{"formula": "CaSnS2", "sg": "P4/mmm", "xc": "SCAN0", "average volume per atom [Å^3/atom]": 23.8}
{"formula": "BaAg2Ge2", "sg": "I4/mmm", "xc": "HSE06", "calculated band-gap energy [eV]": 0.00}
{"formula": "HfSn3S3Se5", "sg": "P3m1", "xc": "r²SCAN+rVV10", "average volume per atom [Å^3/atom]": 24.9}
{"formula": "BaPb3S4", "sg": "Cmmm", "case": "-0.8% uniaxial strain along [010]", "xc": "DSH", "calculated band-gap energy [eV]": 1.40}
{"formula": "BeTe", "sg": "P-3m1", "xc": "SCAN+rVV10", "average volume per atom [Å^3/atom]": 23.6}
{"formula": "ordered Sc0.5In0.25Ga0.25N", "sg": "Cmmm", "xc": "PBEsol", "formation enthalpy [eV atom⁻¹]": -0.99}
{"formula": "NaLaVO4", "sg": "P4/nmm", "case": "uniaxially strained by -2.25% along [001]", "xc": "optB88-vdW", "remark": "not the ground state", "density of electronic states g(E) within roughly 0.4 eV on either side of the Fermi level [states/eV per atom]": 0.416, "spin polarization P close to the Fermi level [%]": 68.38, "highest spin moment of any atom [μ_B]": 0.787}
{"formula": "Cd2Zr2Zn", "sg": "I4/mmm", "case": "lattice fixed to that of Mg2Zr2Zn", "xc": "r²SCAN+rVV10", "density of electronic states g(E) within roughly 0.2 eV on either side of the Fermi level [states/eV per atom]": 0.694}
{"formula": "Ta2GaC MAX phase", "sg": "P63/mmc", "case": "-1.2% uniaxial strain along [1-100]", "xc": "PBEsol", "softest optical mode frequency at q = 0 (negative if unstable) [cm^-1]": 62.90}
{"formula": "MgLiVO4", "sg": "Cmcm", "case": "at 5 GPa", "xc": "r²SCAN", "average volume per atom [Å^3/atom]": 10.2, "experiment": "MgLiVO4 (Cmcm) at ambient pressure: volume = 10.80 Å³/atom (293 K, diffraction)"}
{"formula": "KHSe", "sg": "R3m", "xc": "HSE06", "calculated band-gap energy [eV]": 3.80}
{"formula": "MoVSi", "sg": "P4/nmm", "xc": "SCAN", "formation enthalpy [eV atom⁻¹]": -0.38}